Ga3Al2As4Bi in R3m
functional: PET-OMat-S (machine-learned potential)
compression modulus: 55 GPa

LaO$_{6}$Sc$_{2}$Ti in P$\bar{3}$m1, No. 164
functional: DFT (r2SCAN)
net magnetization: 0.10 μB/atom

BaO$_{2}$Sn in Cmc2$_{1}$, No. 36
functional: DFT-PBE
electron band mass: 0.50 mₑ

As$_{2}$GeS$_{2}$Te$_{2}$ in R$\bar{3}$m, No. 166
functional: vdW-DF2
remark: doubtful
density of states within about 0.2 eV of the Fermi energy: 0.072 states/eV per atom

CrMoN$_{2}$ in P$\bar{3}$m1, No. 164
functional: DFT-PBEsol
lattice parameter a: 2.766 angstrom
lattice constant c: 5.354 angstrom
ρ$_{calc}$: 8.238 g/cm3
nearest-neighbor distance averaged over all atoms: 2.053 angstrom
shortest Mo–X distance (X in the first shell): 2.149 angstrom
first-shell Mo bond distance (max.): 2.149 angstrom

carbon in Fd$\bar{3}$m, No. 227, under biaxial strain of +0.75% in the (111) plane
functional: DFT-PBE
total (electronic + ionic) dielectric constant: 5.9
lab value: unstrained C (diamond, Fd-3m): static permittivity = 5.8

NbP in I41md, -3% biaxial strain in the (001) plane, other dimensions held
functional: DFT-PBEsol
min. optical phonon freq. at Γ (imag. as negative): 194.9 cm⁻¹

Si$_{2}$TaTi in Pmm2, No. 25
functional: PET-OMat-S (machine-learned potential)
compression modulus: 123 GPa

F$_{12}$HfWZr$_{2}$ in R$\bar{3}$m, No. 166
functional: DFT-PBEsol
E$_{f}$: -2.94 eV/atom

ordered Zr$_{0.25}$Hf$_{0.75}$O$_{2}$ in P2/m, No. 10
functional: SevenNet-0 (machine-learned potential)
compression modulus: 192 GPa

β-GaNi
functional: DFT-PBE
elastic constant C$_{44}$: 80.02 GPa
directionally averaged bare plasma frequency: 7.050 eV
direction-averaged ρλ: 7.247 10⁻¹⁶ Ω m²
Poisson's ratio (Hill): 0.376

ordered Cd$_{0.5}$Zn$_{0.5}$O in P3m1, No. 156
functional: rSCAN
theoretical direct band gap: 0.362 eV

GaInSSe in P$\bar{6}$m2, No. 187, under biaxial strain of +0.75% in the (0001) plane
functional: optB88-vdW
theoretical direct band gap: 0.411 eV

AsBiLi$_{6}$ in P4/mmm, No. 123
functional: DFT (LDA)
remark: without LO-TO splitting
highest-frequency Γ mode without LO–TO splitting: 434 cm⁻¹

ordered GaAs$_{0.25}$Sb$_{0.75}$ in Amm2, No. 38, uniaxially strained by -0.5% along [010]
functional: DFT-PBE
first-shell As bond distance (max.): 2.585 angstrom
mean strain normal to the load axis: 0.112 %

LiORbS in P3m1, No. 156
functional: LAK
E$_{f}$: -1.15 eV/atom

HfSeO, sheet
functional: DFT-PBEsol
theoretical electronic band gap: 1.00 eV

AgAuNi4Sn4 in Pm, -1.2% uniaxial strain along [010]
functional: DFT (LDA)
density of states within about 0.2 eV of the Fermi energy: 0.353 states/eV per atom
energy relative to the unstrained structure: 0.797 meV/atom
uniaxial tensile stress (negative in compression): -1.524 GPa

CdCuO$_{6}$Sn$_{2}$ in R3, No. 146
functional: MACE-MPA-0 (machine-learned potential)
elastic constant C$_{11}$: 218.3 GPa
elastic constant C$_{12}$: 139.9 GPa
elastic constant C$_{13}$: 80.27 GPa
elastic constant C$_{33}$: 153.4 GPa
elastic constant C$_{44}$: -12.83 GPa

ordered Cd$_{0.5}$Zn$_{0.5}$S in P$\bar{4}$m2, No. 115, external pressure of 4.5 GPa
functional: DFT-PBE
remark: without LO-TO splitting
highest-frequency Γ mode without LO–TO splitting: 317 cm⁻¹

CaCu5-type Co$_{5}$La, uniaxially strained by -1.5% along [1$\bar{1}$00]
functional: DFT-PBEsol
density of states within about 0.2 eV of the Fermi energy: 1.562 states/eV per atom
spin polarization ratio near the Fermi energy: -79.41 %
largest local magnetic moment (spin contribution): 1.452 μ_B
energy relative to the unstrained structure: 0.772 meV/atom
uniaxial tensile stress (negative in compression): -1.391 GPa
lab value: unstrained Co5La (P6/mmm): ordered moment = 1.76 μB (for Co, 293 K, time-of-flight neutron powder diffraction)

PbSSeZn in R3m, No. 160
functional: DFT-PBE
E$_{f}$: -0.56 eV/atom

Hf$_{3}$N$_{5}$W$_{2}$ in R$\bar{3}$m, No. 166
functional: MACE-MPA-0 (machine-learned potential)
compression modulus: 283 GPa

BaMg2P2 in P-3m1, +1.5% biaxial strain in the (0001) plane
functional: DFT (r2SCAN)
theoretical electronic band gap: 1.48 eV

BaCl$_{2}$F$_{2}$Sr in Imma, No. 74, uniaxially strained by -0.5% along [010]
functional: PBE+D3(BJ)
theoretical direct band gap: 5.640 eV

PbGe4Se3Te2 in R3m
functional: DFT (r2SCAN)
electron band mass: 0.23 mₑ

B1 lead(II) sulfide, under biaxial strain of -0.75% in the (001) plane
functional: GW (G₀W₀@PBE)
theoretical direct band gap: 0.764 eV
lab value: unstrained PbS (rocksalt, Fm-3m): smallest direct gap = 0.41 eV (300 K)

HfO$_{8}$Ta$_{3}$ in R$\bar{3}$, No. 148, external pressure of 4.5 GPa
functional: DFT-PBEsol
V/N: 10.6 A^3/atom

Al$_{2}$O$_{6}$ScY in P4/mmm, No. 123
functional: DFT-PBEsol
theoretical direct band gap: 2.513 eV

MgCdCu2O4 in P3m1
functional: PET-OMat-S (machine-learned potential)
min. optical phonon freq. at Γ (imag. as negative): 27.41 cm⁻¹

BiSb3Se4Te2 in Pm
functional: PBE+D3(BJ)
V/N: 28.4 A^3/atom

ordered CdSe$_{0.5}$Te$_{0.5}$ in R3m, No. 160
functional: DFT-PBEsol
ρ$_{calc}$: 5.748 g/cm3
nearest-neighbor distance averaged over all atoms: 2.696 angstrom
lattice parameter a: 4.452 angstrom
lattice constant c: 87.12 angstrom
average of the 4 shortest interatomic distances from the Cd site: 2.727 angstrom